Calculated properties

The (110) face of tetragonal Ba₇SrTi₈O₂₄ (#107) was studied in r2SCAN+U, where its surface energy equals 1.31 J/m^2.
The (100) face of orthorhombic SrP₂ (#33) was studied in r2SCAN, where its VBM depth below vacuum equals 3.30 eV.
orthorhombic SrPtGa (#62) (no spin) was studied in r2SCAN, where its mean atomic volume equals 21.9 Å3/atom.
As measured, Ba2CoO4 (monoclinic, P21/c) has an ordered moment of 2.69 μB (single crystal, for Co, 5 K, single-crystal neutron diffraction). Within r2SCAN, orthorhombic Ba₂CoO₄ (#62) is found to have a largest local moment of 2.90 Bohr magnetons, a magnetic polarization J of 0.00 T and an energetic preference for ferromagnetism over the lowest-lying alternative ordering of -19 meV per magnetic atom.
anti-Ruddlesden-Popper Ba4Sb2O (I4/mmm) was studied in AFQMC on cohesion (against r2SCAN+rVV10), where its ΔE_coh (AFQMC − DFT) equals -0.29 eV/atom.
Within AFQMC on cohesion (with the RPA's size correction), cubic K₂LiAlF₆ is found to have a cohesive energy from auxiliary-field quantum Monte Carlo of 4.744 eV/atom and a correlation fraction of the cohesive energy (E_coh^corr/E_coh) of 26 %.
kagome FeSn (#191) was studied in r2SCAN, where its r²SCAN-calculated μ_0M_s equals 0.77 T, its self-consistent r2SCAN anisotropy field equals -2.0 T, its theoretical limit of the maximum energy product (self-consistent r2SCAN) equals 0 kJ/m³ and its κ (magnetic hardness, r2SCAN, self-consistent) equals 0.00.
The (110) face of tetragonal BaAl₃Si (#107) was studied in r2SCAN, where its surface energy equals 0.80 J/m^2.
Within r2SCAN0, rhombohedral Sr₃Ga₂O₆ (#148) is found to have a calculated energy band gap of 5.57 eV.
Within r2SCAN+U, orthorhombic FeSbO₃ (#62) is found to have a shear modulus μ of 73 GPa and a Young's modulus E of 190 GPa.
HfZrO4 (P21) was studied in r2SCAN, where its mean atomic volume equals 11.3 Å3/atom.
orthorhombic MgB₂C₂ (#58) was studied in derived from r2SCAN and from diffusion Monte Carlo on cohesion (with LDA's fixed nodes), where its cohesive energy per unit volume from diffusion Monte Carlo equals 0.649 eV/Å³.